CaTbAl6 (space group P-6m2); r²SCAN (remark: 4f levels left out); calculated energy band gap 0.00 eV
cubic PtSiS (space group No. 198), (210) face; r²SCAN; surface energy σ 1.57 J m⁻²
double perovskite Pb2MgTeO6 (space group No. 148); r²SCAN; mean atomic volume 12.8 Å³ per atom [measured: Pb2MgTeO6 (Fm-3m): volume 12.79 Å³/atom (diffraction)]
tetragonal Pa2Sb (space group No. 139); r²SCAN; largest site-resolved magnetic moment 0.75 Bohr magnetons; saturation magnetisation μ_0M_s 0.22 T; magnitude of the spin polarisation P at the Fermi energy 7 %; ferromagnetic stabilization energy relative to the lowest competing magnetic order 14 meV per magnetic atom
cubic Nb2WTc (space group No. 225); r2SCAN+rVV10; density 11.91 g/cm^3; crystal binding energy relative to isolated atoms 7.36 eV/atom; density of states at the Fermi energy 0.55 per eV per atom
tetragonal zirconium monosulfide (ZrS) (space group No. 129); GGA-PBE; magnetization M 0.00 μ_B/atom
10^20 cm⁻³ Ga-doped Si after growth at 900 °C in 10^−2.5 bar of hydrogen followed by an anneal at 400 °C; VASP (PBEsol with hybrid band edges); log₁₀ of the hole density in cm⁻³ 20.00; solid solubility as log10(atoms/cm³) 19.47; supersaturation in energy terms 0.253 eV
monoclinic Ba2PdAu (space group No. 11), (001) face; r²SCAN; surface energy σ 0.45 J m⁻²